HfCuSn (P63mc) | r2SCAN meta-GGA | lattice parameter a 4.446 angstrom | length of lattice vector c 6.433 angstrom | density ρ 10.88 g/cm3 | average nearest-neighbour interatomic distance 2.681 angstrom | distance from tin to the closest atom in its first coordination shell 2.608 angstrom | maximum first-shell Sn–neighbour separation r_max 3.048 angstrom [observed: a = 4.437, c = 6.387 Å (polycrystal, powder X-ray diffraction)]
CaAg4P2 (Cmmm), +0.8% biaxial strain parallel to (001) | r2SCAN meta-GGA | lattice parameter a 4.170 angstrom | unit cell dimension b 15.21 angstrom | length of lattice vector c 4.087 angstrom | density ρ 6.837 g/cm3 | average nearest-neighbour interatomic distance 2.590 angstrom | distance from silver to the closest atom in its first coordination shell 2.637 angstrom
CaTa2O6 (C2/m) | DFT (PBEsol) (remark: doubtful) | lattice parameter a 9.975 angstrom
SnSi6C (P3m1), at 10 GPa | DFT (PBEsol) | lattice parameter a 3.572 angstrom | length of lattice vector c 12.46 angstrom | density ρ 3.607 g/cm3 | average nearest-neighbour interatomic distance 2.197 angstrom | distance from carbon to the closest atom in its first coordination shell 2.109 angstrom | maximum first-shell C–neighbour separation r_max 2.153 angstrom
InB3Sb2As2 (Amm2), -1.5% biaxial strain parallel to (001) | r2SCAN meta-GGA | lattice parameter a 3.598 angstrom | unit cell dimension b 7.644 angstrom | length of lattice vector c 11.12 angstrom | density ρ 5.869 g/cm3 | average nearest-neighbour interatomic distance 2.229 angstrom | distance from indium to the closest atom in its first coordination shell 2.488 angstrom
SnGe5P6 (Cm), at 1.5 GPa | r²SCAN+D3(BJ) | lattice parameter a 6.325 angstrom | unit cell dimension b 10.95 angstrom | length of lattice vector c 7.780 angstrom | density ρ 4.273 g/cm3 | average nearest-neighbour interatomic distance 2.344 angstrom | distance from tin to the closest atom in its first coordination shell 2.496 angstrom
WMo3 (Immm) | r2SCAN meta-GGA | lattice parameter a 3.156 angstrom | unit cell dimension b 4.462 angstrom | length of lattice vector c 8.923 angstrom | density ρ 12.47 g/cm3 | average nearest-neighbour interatomic distance 2.732 angstrom | average bond length from W to its 8 closest atoms 2.733 angstrom
Ti4N (Pm-3m) | r2SCAN meta-GGA | lattice parameter a 4.158 angstrom | density ρ 4.746 g/cm3 | average nearest-neighbour interatomic distance 2.251 angstrom | average bond length from N to its 6 closest atoms 2.079 angstrom
Pb3Se2Te (C2/c) | r2SCAN meta-GGA | lattice parameter a 7.702 angstrom | unit cell dimension b 13.40 angstrom | length of lattice vector c 7.714 angstrom | density ρ 8.032 g/cm3 | average nearest-neighbour interatomic distance 3.094 angstrom | lattice parameter β (conventional cell) 109.5 °
BeZn3Se2Te2 (Pmm2), pressurized to 4.5 GPa | r2SCAN meta-GGA | lattice parameter a 3.989 angstrom | unit cell dimension b 4.003 angstrom | length of lattice vector c 11.30 angstrom | density ρ 5.689 g/cm3 | average nearest-neighbour interatomic distance 2.415 angstrom | distance from tellurium to the closest atom in its first coordination shell 2.407 angstrom
Sc2IrCu (Fm-3m) | r2SCAN meta-GGA | lattice parameter a 6.443 angstrom | density ρ 8.583 g/cm3 | average nearest-neighbour interatomic distance 2.790 angstrom | distance from scandium to the closest atom in its first coordination shell 2.790 angstrom | maximum first-shell Sc–neighbour separation r_max 2.790 angstrom
PdNiGe (P4/nmm) | r2SCAN meta-GGA | lattice parameter a 3.610 angstrom | length of lattice vector c 6.214 angstrom | density ρ 9.752 g/cm3 | average nearest-neighbour interatomic distance 2.391 angstrom | distance from palladium to the closest atom in its first coordination shell 2.459 angstrom | maximum first-shell Pd–neighbour separation r_max 3.088 angstrom [observed: a = 3.595, c = 6.272 Å (PbFCl type, X-ray diffraction), density = 9.74 g/cm³ (PbFCl type, X-ray density, X-ray diffraction)]
white P (P-1), pressurized to 0.5 GPa | r²SCAN+D3(BJ) | lattice parameter a 5.402 angstrom | unit cell dimension b 10.60 angstrom | length of lattice vector c 10.75 angstrom | density ρ 2.079 g/cm3 | average nearest-neighbour interatomic distance 2.187 angstrom | distance from phosphorus to the closest atom in its first coordination shell 2.184 angstrom [observed: P (P-1): a = 5.479, b = 10.786, c = 10.962 Å (on the paper's own axes); P (β white, P-1) at ambient pressure: density = 1.88 g/cm³ (low-temperature phase, actual measurement temperature unclear)]
β-Lu2Si2O7, +3% biaxial strain parallel to (100) | r2SCAN meta-GGA | lattice parameter a 6.627 angstrom | unit cell dimension b 9.096 angstrom | length of lattice vector c 4.869 angstrom | density ρ 6.028 g/cm3 | average nearest-neighbour interatomic distance 1.744 angstrom | distance from silicon to the closest atom in its first coordination shell 1.626 angstrom [observed: Lu2Si2O7 (C2/m): a = 6.762, b = 8.835, c = 4.711 Å (293 K, X-ray diffraction, on the paper's own axes); unstrained Lu2Si2O7 (thortveitite type, monoclinic, C2/m): density = 6.23 g/cm³]
NbAs (I41md), +2% biaxial strain parallel to (110) | r2SCAN meta-GGA | lattice parameter a 3.477 angstrom | length of lattice vector c 12.02 angstrom | density ρ 7.673 g/cm3 | average nearest-neighbour interatomic distance 2.622 angstrom | distance from arsenic to the closest atom in its first coordination shell 2.622 angstrom | maximum first-shell As–neighbour separation r_max 2.686 angstrom [observed: unstrained NbAs (I41md): a = 3.449, c = 11.665 Å; unstrained NbAs (tetragonal, I41md): density = 7.93 g/cm³]
LuAuF6 (R-3) | DFT (PBEsol) (remark: doubtful) | lattice parameter a 5.816 angstrom | length of lattice vector c 14.60 angstrom